Simulation summary

## KBiCl4, two-dimensional (2D) nanosheet
RPBE+D3 results
IP: 7.30 eV

## Fe3Pt2Ni3 [P4mm]
PBE results
atomic volume: 12.6 Å³/atom

## CdI2-type HfSe2, at a pressure of 3 GPa
PBE+D3(BJ) results
atomic volume: 22.6 Å³/atom

## ordered Hf0.5Zr0.5O2 [P4/nbm, No. 125]
r²SCAN results
density ρ: 8.417 g cm⁻³
mean nearest-neighbour (NN) spacing: 2.080 Å
a-axis lattice constant: 5.095 Å
c-axis length: 5.071 Å
mean Zr-site bond distance (CN = 4): 2.058 Å

## rock-salt LaAs, uniaxial strain ε = +1% along [111]
PBE results
elastic strain energy: 0.671 meV/atom
uniaxial stress (+ tensile, − compressive): 0.770 GPa

## FeCoNi [I4mm], -1% biaxial strain in the (100) plane
SevenNet-0 (machine-learned potential) results
elastic strain energy: 0.977 meV/atom
mean in-plane stress σ∥ (positive = tensile): -1.510 GPa

## ordered W0.5Mo0.5S2 [Pm, No. 6], under biaxial strain of +1.5% in the (001) plane
r²SCAN results
reciprocal of the direction-averaged inverse hole effective mass: 0.583 mₑ

## ScTaIn2As2 [F222, No. 22]
PBE+SOC results
electronic density of states near the Fermi level (within about 0.2 eV): 0.467 states/eV per atom

## ordered Ge1.5Si1.5N4 [Imm2, No. 44], uniaxial strain ε = +0.75% along [100]
PBE results
calculated band gap: 2.06 eV

## ordered Ga0.5Al0.5 [R-3m, No. 166], under biaxial strain of +3% in the (10-10) plane
r2SCAN+rVV10 results
remark: doubtful
⟨vF⟩: 14.98 10⁵ m/s

## BeZnSnGeP4 [I-4, No. 82], shear strain of +0.75% between the [001] and [110] directions
LDA results
calculated direct band gap: 1.191 eV

## quartz (SiO2) [P3221, No. 154], uniaxial strain ε = -1.2% along [0001]
non-SCC DFTB (tight binding) results
atomic volume: 12.2 Å³/atom
experiment: unstrained SiO2 (P3121): volume 12.58 Å³/atom (diffraction)